Computed values

- RuPu in Pm-3m, no. 221, +2.4% uniaxial strain along [110]: DFT-PBEsol (remark: doubtful; without LO-TO splitting) highest zone-center phonon 125 cm⁻¹
- NiBiO<sub>3</sub> in R-3c, no. 167: SevenNet-0 (machine-learned potential) (remark: without LO-TO splitting) highest zone-center phonon 428 cm⁻¹
- Ta<sub>2</sub>SiC in P6<sub>3</sub>/mmc, no. 194: PET-MAD-S 1.6 (machine-learned potential) (remark: without LO-TO splitting) highest zone-center phonon 553 cm⁻¹
- CO<sub>2</sub> in P4<sub>2</sub>/mnm, no. 136, at 4 GPa: rVV10 (remark: without LO-TO splitting) highest zone-center phonon 2315 cm⁻¹; vs experiment: CO2 (alpha-CO2 (cubic), Pa-3): highest zone-centre phonon = 2344 cm⁻¹ (film, 65 K, infrared transmission spectroscopy)
- Hg<sub>5</sub>SnSeTe<sub>5</sub> in Pm, no. 6: PET-OMat-S (machine-learned potential) (remark: without LO-TO splitting) highest zone-center phonon 168 cm⁻¹
- RuAu2O2F4 in C2/m: SevenNet-0 (machine-learned potential) (remark: without LO-TO splitting) highest zone-center phonon 848 cm⁻¹
- Ni<sub>3</sub>Mo in Pm-3n, no. 223: hybrid DFT (HSE06) (remark: without LO-TO splitting) highest zone-center phonon 408 cm⁻¹
- ordered SbGaS<sub>0.5</sub>Se<sub>2.5</sub> in Cm, no. 8: PET-MAD-S 1.6+D3(BJ) (machine-learned potential) (remark: without LO-TO splitting) highest zone-center phonon 240 cm⁻¹
- V3Mn3Sb2 in R32: SevenNet-l3i5 (machine-learned potential) (remark: without LO-TO splitting) highest zone-center phonon 254 cm⁻¹
- SrMgPd2Cd in I-4m2: DFT-PBEsol (remark: without LO-TO splitting) highest zone-center phonon 231 cm⁻¹
- PtIrNi<sub>6</sub> in P4/mmm, no. 123: SevenNet-l3i5 (machine-learned potential) (remark: without LO-TO splitting) highest zone-center phonon 271 cm⁻¹
- Mn<sub>2</sub>KCl<sub>7</sub> in Cmmm, no. 65: DFT-PBEsol (remark: not the ground state; without LO-TO splitting) highest zone-center phonon 376 cm⁻¹
- AgNiPd<sub>6</sub> in P4/mmm, no. 123: DFT-PBEsol (remark: without LO-TO splitting) highest zone-center phonon 231 cm⁻¹
- tetragonal TiCaO<sub>3</sub>, -0.75% uniaxial strain along [110]: hybrid DFT (HSE06) (remark: without LO-TO splitting) highest zone-center phonon 866 cm⁻¹
- FeGe<sub>2</sub>C<sub>6</sub>P<sub>6</sub> in P-31m, no. 162: rVV10 (remark: without LO-TO splitting) highest zone-center phonon 1234 cm⁻¹
- SnInSb in F-43m, no. 216: PET-OMAD-S (machine-learned potential) (remark: without LO-TO splitting) highest zone-center phonon 106 cm⁻¹
- AgHfGe<sub>2</sub> in P4/nmm, no. 129: PET-MAD-S 1.6 (machine-learned potential) (remark: without LO-TO splitting) highest zone-center phonon 202 cm⁻¹
- Mg6Rh2Pt in P-3m1: PET-OMAD-S (machine-learned potential) (remark: without LO-TO splitting) highest zone-center phonon 334 cm⁻¹
- SnInCu<sub>6</sub> in P-6m2, no. 187: SevenNet-l3i5 (machine-learned potential) (remark: without LO-TO splitting) highest zone-center phonon 220 cm⁻¹
- ordered Na<sub>0.5</sub>Li<sub>0.5</sub>SnCl<sub>3</sub> in R3, no. 146: DFT (r2SCAN) (remark: without LO-TO splitting) highest zone-center phonon 274 cm⁻¹
- Sc2AsBi in P4/mmm: MACE-MPA-0 (machine-learned potential) (remark: without LO-TO splitting) highest zone-center phonon 242 cm⁻¹
- C6H6BrN in P21/m, at 1.5 GPa: r²SCAN+D3(BJ) (remark: without LO-TO splitting) highest zone-center phonon 3223 cm⁻¹
- Pt<sub>2</sub>Li in Fd-3m, no. 227: SevenNet-0 (machine-learned potential) (remark: without LO-TO splitting) highest zone-center phonon 238 cm⁻¹
- CuAu-ordered GaP<sub>0.5</sub>As<sub>0.5</sub>: DFT (r2SCAN) (remark: without LO-TO splitting) highest zone-center phonon 351 cm⁻¹
- Pb2Cd2S3Se in R3m: MACE-MPA-0+D3(BJ) (machine-learned potential) (remark: without LO-TO splitting) highest zone-center phonon 271 cm⁻¹
- ScTa<sub>2</sub>Mg<sub>2</sub> in I4/mmm, no. 139: SevenNet-0 (machine-learned potential) (remark: without LO-TO splitting) highest zone-center phonon 236 cm⁻¹
- Pt<sub>3</sub>Zr<sub>3</sub>Ge<sub>2</sub>Si in P-62m, no. 189: DFT-PBEsol (remark: without LO-TO splitting) highest zone-center phonon 314 cm⁻¹
- Ti8Ni in I4/mmm: MACE-MPA-0 (machine-learned potential) (remark: without LO-TO splitting) highest zone-center phonon 207 cm⁻¹
- OsBa<sub>2</sub>As<sub>2</sub> in I4/mmm, no. 139: MACE-MPA-0 (machine-learned potential) (remark: without LO-TO splitting) highest zone-center phonon 284 cm⁻¹
- CuAsN2 in I-42d: PBEsol+D3 (remark: without LO-TO splitting) highest zone-center phonon 679 cm⁻¹
- HfFeAuSi2 in I-4m2: PET-OMat-S (machine-learned potential) (remark: without LO-TO splitting) highest zone-center phonon 525 cm⁻¹
- Sn<sub>2</sub>NiInCu in P3m1, no. 156: MACE-MPA-0 (machine-learned potential) (remark: without LO-TO splitting) highest zone-center phonon 150 cm⁻¹